β-H2NiO2 was studied in B3LYP, where its magnetic moment per atom equals 0.40 Bohr magnetons per atom. Within revTPSS, Ba2FeNbO6 (P4/mmm) (remark: not the ground state) is found to have a magnetic moment per atom of 0.43 Bohr magnetons per atom. Within LAK, cubic TaFeCaPbO6 (#216) is found to have a magnetic moment per atom of 0.21 Bohr magnetons per atom. Within DFT-r2SCAN, trigonal AlNi2Ag (#156) (-3.6% biaxial strain in the (10-10) plane) is found to have a magnetic moment per atom of 0.24 Bohr magnetons per atom. Within DFT-PBEsol, monoclinic AgAu2Co (#12) (+0.8% uniaxial strain along [100]) is found to have a magnetic moment per atom of 0.43 Bohr magnetons per atom. Within PBE+U, BaBe2V2O8 (P-3m1) is found to have a magnetic moment per atom of 0.00 Bohr magnetons per atom. Within DFT-PBEsol, orthorhombic FeGeSi (#69) (+1.5% biaxial strain in the (001) plane) is found to have a magnetic moment per atom of 0.00 Bohr magnetons per atom. Within DFT (LDA), orthorhombic SnZrCo2H6 (#38) (spins ferromagnetic) is found to have a magnetic moment per atom of 0.00 Bohr magnetons per atom. Within DFT-r2SCAN, rhombohedral Al2NiCo (#160) is found to have a magnetic moment per atom of 0.47 Bohr magnetons per atom. Within DFT-r2SCAN, monoclinic FeVCs2F8 (#13) is found to have a magnetic moment per atom of 0.25 Bohr magnetons per atom. rhombohedral Ni4PtFe3 (#166) (+2.25% biaxial strain in the (0001) plane) was studied in DFT-PBEsol, where its magnetic moment per atom equals 1.38 Bohr magnetons per atom. Experimentally, unstrained Fe0.25Pt0.75 (alloy, Fm-3m) has a saturation moment per atom of 0.94 μB (4.2 K, magnetization). orthorhombic FePt3 (#65) (+4.5% biaxial strain in the (001) plane) was studied in TPSS, where its magnetic moment per atom equals 1.02 Bohr magnetons per atom. Within DFT-r2SCAN, triclinic Co3As4O14 (#2) is found to have a magnetic moment per atom of 0.15 Bohr magnetons per atom. An atomically thin sheet of manganese trichloride was studied in HSE03, where its magnetic moment per atom equals 0.25 Bohr magnetons per atom. Within DFT-PBE, cubic MnPd3 (#221) (on the lattice of Ni3Mn) is found to have a magnetic moment per atom of 0.97 Bohr magnetons per atom. cubic CoFe7 (#229) (+2% biaxial strain in the (001) plane) was studied in WC, where its magnetic moment per atom equals 2.29 Bohr magnetons per atom. Experiment gives LaFeO3 (orthorhombic perovskite, Pnma) a saturation moment per atom of 0.0088 μB (single crystal, in a saturating field, weak ferromagnetic moment of canted antiferromagnet). rhombohedral lanthanum orthoferrite (#167) was studied in DFT-PBE, where its magnetic moment per atom equals 0.58 Bohr magnetons per atom. When FePd3 (Pm-3m) is measured, the saturation moment per atom is 1.09 μB (experimental moment per formula unit). Within DFT-PBE, L12 FePd3 (#221) is found to have a magnetic moment per atom of 1.08 Bohr magnetons per atom. orthorhombic Ni2Pd3Co (#38) was studied in TPSS, where its magnetic moment per atom equals 0.74 Bohr magnetons per atom. Within DFT-r2SCAN, Co2CuAl2 (I4/mmm) is found to have a magnetic moment per atom of 0.54 Bohr magnetons per atom. Fe2NiNO (I4mm) (-2.4% biaxial strain in the (100) plane) was studied in DFT-PBE, where its magnetic moment per atom equals 1.35 Bohr magnetons per atom. cubic Li11Co2 (#217) was studied in LAK (remark: not the ground state), where its magnetic moment per atom equals 0.22 Bohr magnetons per atom. Within DFT-PBE, CaCrSi (P63/mmc) is found to have a magnetic moment per atom of 0.00 Bohr magnetons per atom. orthorhombic NbCrN2 (#74) was studied in DFT-PBEsol, where its magnetic moment per atom equals 0.56 Bohr magnetons per atom. trigonal Ni2FeO3 (#164) was studied in PBE+U (remark: not the ground state), where its magnetic moment per atom equals 1.33 Bohr magnetons per atom. Within DFT-r2SCAN, trigonal H2CoO2 (#164) (+1.6% biaxial strain in the (0001) plane) is found to have a magnetic moment per atom of 0.60 Bohr magnetons per atom. cubic CdTm (#221) was studied in PBE+D3+U, where its magnetic moment per atom equals 0.71 Bohr magnetons per atom. orthorhombic SnCrCuS4 (#74) was studied in PBEsol+U, where its magnetic moment per atom equals 0.00 Bohr magnetons per atom. Within PBE+U, Eu2Cu5Si8 (P-3m1) is found to have a magnetic moment per atom of 0.95 Bohr magnetons per atom. Within DFT-PBEsol, rhombohedral Mn4CaO8 (#166) (+1% biaxial strain in the (0001) plane) is found to have a magnetic moment per atom of 0.77 Bohr magnetons per atom. cubic Ca2OsCuO6 (#225) was studied in DFT-r2SCAN, where its magnetic moment per atom equals 0.33 Bohr magnetons per atom. Within DFT-r2SCAN, trigonal Ni3PtFe8 (#164) is found to have a magnetic moment per atom of 2.17 Bohr magnetons per atom.